crystal  space group  system  expt.  theory  remark  result
tetragonal CaWO$_{4}$  -  +1.5% biaxial strain parallel to (001)  unstrained CaWO4 (scheelite, I41/a): electronic permittivity 3.75 (along c), refractive index 1.918 (at 589 nm), size of the birefringence 0.016 (at 589 nm, natural)  PBEsol  -  lowest optical phonon at the zone centre (negative if imaginary) 83.16 cm⁻¹; mean electronic relative permittivity 3.879; long-wavelength refractive index (mean over directions) 1.970; birefringence (extraordinary less ordinary index) 0.016
Y$_{3}$RuAu$_{2}$  P4/mmm  -  -  PBEsol  without LO-TO splitting  highest zone-center phonon frequency 203 cm⁻¹
Cd4Hg2Se2TeS3  C2  at 6 GPa  -  PBEsol  without LO-TO splitting  highest zone-center phonon frequency 317 cm⁻¹
rock salt MgSe  Fm$\bar{3}$m  -  -  PBEsol+D4  -  static dielectric constant 16.3
BaMn2Sb2  Fmmm  -  BaMn2Sb2 (tetragonal ThCr2Si2-type, I4/mmm): ordered moment 3.83 μB (single crystal, for Mn, 6 K, single-crystal neutron diffraction)  HSE06  -  density of states within about 0.4 eV of the Fermi level 0.364 states/eV per atom; spin polarisation near the Fermi level -33.05 %; largest spin moment on one atom 4.387 μB
CaVB$_{4}$  P6/mmm  -  -  r²SCAN-L  -  density of states within about 0.2 eV of the Fermi level 0.412 states/eV per atom
ordered Ba$_{0.5}$Sr$_{0.5}$Li$_{2}$  Immm  -  -  MACE-MPA-0 (machine-learned potential)  -  volume 35.7 Å³ per atom
Zr$_{2}$MoRh  P4/mmm  -  -  HSE06  doubtful: it includes the strain energy of another functional's geometry  formation energy -0.52 eV per atom
Cu2HgPbS4  I-42m  +1% biaxial strain in the (001) plane  -  r²SCAN+rVV10  -  density of states within about 0.2 eV of the Fermi level 0.228 states/eV per atom; energy relative to the unstrained cell 0.747 meV/atom; mean in-plane stress, positive in tension 0.553 GPa
InAlGe2  P4/mmm  -  -  LDA  -  lowest optical phonon at the zone centre (negative if imaginary) 57.78 cm⁻¹
Hg$_{2}$Cd$_{3}$S$_{4}$Se  R3m  -  -  Stillinger-Weber (force field)  -  elastic constant C44 28.54 GPa; Poisson's ratio (Hill average) 0.277; longitudinal speed of sound in a polycrystal 4.101 km/s; transverse speed of sound in a polycrystal 2.277 km/s; elastic Debye temperature 256.5 K
TaW$_{4}$Mo  P$\bar{3}$m1  -  -  HISS  -  calculated band gap 0.00 eV
Fr2NbSeCl5  I4mm  -  -  r2SCAN  without LO-TO splitting  highest zone-center phonon frequency 339 cm⁻¹
RbBa$_{2}$O$_{6}$At  R$\bar{3}$  -  -  HISS  -  calculated smallest direct gap 4.635 eV
TiPd$_{3}$Zn$_{2}$  P4/mmm  -  -  r2SCAN  -  resistivity times mean free path, ρλ (mean over directions) 13.91 10⁻¹⁶ Ω m²; resistivity times mean free path, ρλ (in the basal plane) 14.12 10⁻¹⁶ Ω m²; resistivity times mean free path, ρλ (along c) 13.49 10⁻¹⁶ Ω m²
Hf$_{5}$ZrO$_{3}$  P31m  -  -  PBEsol  without LO-TO splitting  highest zone-center phonon frequency 419 cm⁻¹